Calculations on Al₇N₄Sb₃ (R3m, rhombohedral) with SevenNet-0 (machine-learned potential) yield a ΔHf of -0.6 eV per atom.

With GGA-PBEsol, we obtain for Cd₂Pb₂S₃Se (Pmm2, orthorhombic) an atomic volume of 30 A^3/atom.

Calculations on ScHf₄Ti (Amm2, orthorhombic) ((100) plane strained biaxially by -1.2%) with r²SCAN yield a d_max from Hf to its first coordination shell of 3.193 Å and an εzz (z normal to the (100) plane) of 0.833 %.

With TASK, we obtain for ordered Ge₀.₁₂₅Si₀.₈₇₅ (P3m1, trigonal) (-1.5% biaxial strain parallel to (101̄0), zero out-of-plane strain) a calculated bandgap of 0.6 eV.

When SnS2 (phase not stated) is measured, the band gap is 2.18 eV (bulk). With HSE, we obtain for SnS₂ (Fd3̄m, cubic) a calculated bandgap of 2.1 eV.

In experiments on ScRu (Pm-3m), the volume is 16.43 Å³/atom (diffraction). With r²SCAN, we obtain for B2 ScRu an atomic volume of 16 A^3/atom.

Calculations on Ag₂CuSiSSe₃ (Cm, monoclinic) with r²SCAN yield a mean density of states in a window of roughly ±0.2 eV centred on EF of 0.661 states/eV per atom.

With r²SCAN, we obtain for Ag3Al2GaO6 (C2/m) (remark: doubtful) a hole eff. mass (directional harmonic avg.) of 0.972 m_0.

With rev-vdW-DF2, we obtain for Ag₂Sn₃ (P3̄m1, trigonal) a minimum optical phonon frequency ω_min at the Γ point (imaginary modes negative) of 39.46 cm-1.

Calculations on HgAlSBr (P3m1, trigonal) with rVV10 yield an atomic volume of 28 A^3/atom.

With GGA-PBEsol, we obtain for In₅P₂As₂Sb (R3m, rhombohedral) a K0 of 56 GPa.

Calculations on CdZnPb₂As₄ (I4̄, tetragonal) with r²SCAN yield an atomic volume of 28 A^3/atom.